Calculated properties

Crystal & Symmetry & System & Functional & Remark & Result & expt. \\
\hline
half-Heusler NiSbZn & - & - & PET-MAD-S 1.6 (machine-learned potential) & - & volume per atom 17.0 Å^3/atom & - \\
AlNb & R-3m & - & DFT (PBE) & - & D(E) averaged from about 0.2 eV below to about 0.2 eV above E$_F$ 0.719 states/eV per atom; mean Fermi speed 4.712 10⁵ m/s & - \\
ZnSnSb2 & P-4m2 & - & PET-OMat-S (machine-learned potential) & without LO-TO splitting & ω$_{max}$(Γ) 185 cm⁻¹ & - \\
zinc-blende silver monoiodide & - & biaxial ε$_∥$ = +3%, (001) plane & GFN1-xTB (tight binding) & - & volume per atom 36.4 Å^3/atom & unstrained AgI (F-43m): volume = 34.31 Å³/atom (diffraction) \\